Formula & Space group & Case & experimental value & Method & Remark & Result \\
\hline
SrPb5Se6 & C2/m, monoclinic & 1.5 GPa & - & HSE & - & a-axis length 7.513 Å; lattice parameter b 13.01 Å; unit cell dimension c 7.515 Å; ρ_calc 7.659 g/cm^3; average distance from each atom to its closest neighbor 3.064 Å; average distance from the Se site to its 6 nearest neighbors 3.067 Å \\
Mg2InN & R-3m & - & - & r²SCAN & - & a-axis length 3.219 Å; unit cell dimension c 22.66 Å; ρ_calc 4.347 g/cm^3; average distance from each atom to its closest neighbor 2.396 Å \\
RbKAu2SeS & Amm2, orthorhombic & - & - & HSE & - & a-axis length 6.957 Å; lattice parameter b 6.679 Å; unit cell dimension c 8.228 Å; ρ_calc 5.468 g/cm^3; average distance from each atom to its closest neighbor 2.690 Å; K–neighbour distance averaged over the 13 closest atoms 3.737 Å \\
strontium hexafluoroplumbate(IV) & P312, trigonal & - & - & r²SCAN & doubtful: two programs disagree under PBEsol & a-axis length 5.518 Å \\
Sn2SiC & P3m1, trigonal & - & - & r²SCAN & - & a-axis length 3.889 Å; unit cell dimension c 6.547 Å; ρ_calc 5.373 g/cm^3; average distance from each atom to its closest neighbor 2.314 Å; minimum first-shell coordination distance d_min of C 2.214 Å; longest C–X distance (X = first-shell neighbor) 2.334 Å \\
La2AuAg3 & Pmm2, orthorhombic & 2 GPa & - & r²SCAN & - & a-axis length 3.621 Å; lattice parameter b 4.765 Å; unit cell dimension c 8.268 Å; ρ_calc 9.291 g/cm^3; average distance from each atom to its closest neighbor 2.912 Å; minimum first-shell coordination distance d_min of La 3.243 Å \\
Nb3Te & Pm-3n, cubic & - & a = 5.261 Å & r²SCAN & - & a-axis length 5.268 Å; ρ_calc 9.229 g/cm^3; average distance from each atom to its closest neighbor 2.712 Å \\
Rb2NaIrCl6 & I4/m, tetragonal & - & - & GGA-PBEsol & - & a-axis length 7.065 Å; unit cell dimension c 10.25 Å; ρ_calc 3.886 g/cm^3; average distance from each atom to its closest neighbor 2.575 Å \\
Sc2ZrPdPt2 & C2/c, monoclinic & - & - & r²SCAN & - & a-axis length 5.535 Å; lattice parameter b 15.11 Å; unit cell dimension c 5.537 Å; ρ_calc 10.01 g/cm^3; average distance from each atom to its closest neighbor 2.740 Å; β angle of the conventional unit cell 103.7 degrees \\
Sc6Bi2SbS3 & C2/m, monoclinic & -0.8% strain applied along the [010] axis & - & r²SCAN & - & a-axis length 6.757 Å; lattice parameter b 11.60 Å; unit cell dimension c 6.996 Å; ρ_calc 5.792 g/cm^3; average distance from each atom to its closest neighbor 2.714 Å; minimum first-shell coordination distance d_min of Sb 2.912 Å \\
Cu2Ga2SeTe3 & C2, monoclinic & - & - & GGA-PBEsol & - & a-axis length 13.08 Å; lattice parameter b 5.885 Å; unit cell dimension c 5.880 Å; ρ_calc 5.961 g/cm^3; average distance from each atom to its closest neighbor 2.466 Å; β angle of the conventional unit cell 116.3 degrees \\
ZrSn2S2Se4 & P3m1 & - & - & r2SCAN+D3(BJ) & - & a-axis length 3.765 Å; unit cell dimension c 18.33 Å; ρ_calc 5.230 g/cm^3; average distance from each atom to its closest neighbor 2.647 Å; minimum first-shell coordination distance d_min of S 2.570 Å; longest S–X distance (X = first-shell neighbor) 2.605 Å \\